Task: estimate the GGA-PBE result for Co₂NiP₂Rh [P6̄2m, #189].
Answer: largest atomic spin magnetic moment 0.453 Bohr magnetons

Task: estimate the HSE06 result for thiospinel Cr₂MgS₄ (pressurized to 5 GPa).
Answer: largest atomic spin magnetic moment 3.096 Bohr magnetons

Q: What does HSE06 give for BrMnN [P6̄m2, #187] (lattice fixed to that of ReNBr)?
A: The largest atomic spin magnetic moment is 4.242 Bohr magnetons.

Q: What does GGA-PBE give for GdO₄V [I4₁/amd, #141] (under biaxial strain of -1% in the (110) plane)?
A: The largest atomic spin magnetic moment is 6.778 Bohr magnetons, the energy relative to the unstrained structure is 1.580 meV atom⁻¹ and the average in-plane stress (tensile positive) is -1.681 GPa.

Task: estimate the HSE06@PBE result for Cl₅O₄Re₂ [P1, #1] (under biaxial strain of -0.75% in the (001) plane).
Answer: largest atomic spin magnetic moment 0.677 Bohr magnetons

Task: estimate the PBEsol+U result for F₈FeMg₃ [Cmmm, #65] (strained +1.8% in shear between [010] and [100]).
Answer: largest atomic spin magnetic moment 3.811 Bohr magnetons

Q: What does LDA give for Al₃FeLa₄O₁₂ [Im3̄m, #229] (under biaxial strain of -1.2% in the (001) plane)?
A: The largest atomic spin magnetic moment is 4.040 Bohr magnetons.

Task: estimate the GGA-PBE result for Mn₂O₄Sr [C2/c, #15] (uniaxial [100] strain of +1.5%, laterally clamped).
Answer: largest atomic spin magnetic moment 2.959 Bohr magnetons, energy relative to the unstrained structure 1.069 meV atom⁻¹ and tension-positive uniaxial stress 1.784 GPa

Q: What does HSE03 give for NbO₈V₃ [Cm, #8]?
A: The largest atomic spin magnetic moment is 1.346 Bohr magnetons.

Q: What does WC give for FeO₆Pb₂Ta [Fm3̄m, #225] (under biaxial strain of -2% in the (111) plane) (remark: doubtful)?
A: The largest atomic spin magnetic moment is 3.969 Bohr magnetons.
When unstrained FeO6Pb2Ta (alloy, R3m) is measured, the ordered moment is 3.08 μB (for Fe, 10 K, neutron powder diffraction).

Q: What does LDA give for Cl₃RbV [P6₃/mmc, #194]?
A: The largest atomic spin magnetic moment is 2.127 Bohr magnetons.
As measured, it has an ordered moment of 2.3 μB (for V, extrapolated to 0 K).

Q: What does r²SCAN give for Bi2CrO5 [Cmc21]?
A: The largest atomic spin magnetic moment is 1.940 Bohr magnetons.